According to Boltzmann equation in PET-MAD, on a structure that the potential relaxed and DFT didn't, Cs2AuInP2 [Ibam] (temperature: 300) has a mean lattice thermal conductivity at 300 K by the Boltzmann equation in a learned potential of 0.84 W/(m K), a lattice thermal conductivity in its best direction at 300 K by the Boltzmann equation in a learned potential of 1.03 W/(m K), a lattice thermal conductivity in its worst direction at 300 K by the Boltzmann equation in a learned potential of 0.48 W/(m K), a ratio of the best direction's lattice thermal conductivity to the worst's at 300 K by the Boltzmann equation in a learned potential of 2.12, a mean lattice thermal conductivity with one isotope of each element at 300 K by the Boltzmann equation in a learned potential of 0.84 W/(m K) and a mean width of the phonons, as a share of their frequency, at 300 K by the Boltzmann equation in a learned potential of 2.9 %.
According to HSE06 hybrid DFT, beta-InSe [P6_3/mmc] has a calculated band gap of 1.20 eV. In experiments on it, the band gap is 1.34 eV (as the energy of the lowest free exciton, at 17 K, by optical absorption, on a single crystal).
At the r²SCAN+rVV10 level, NaGeBr3 [R-3] shows a change of the mean refractive index with pressure of 120.09 10⁻³ per GPa, a largest stress-optic coefficient of 65.47 per TPa, a largest acousto-optic figure of merit for longitudinal sound of 333.5 10⁻¹⁵ s³/kg and a largest Brillouin figure n⁷p²/ρv of 3074.8 10⁻⁹ m² s/kg.
At the r2SCAN meta-GGA level, LiNb2O4 [Pmma] shows a calculated band gap of 0.00 eV.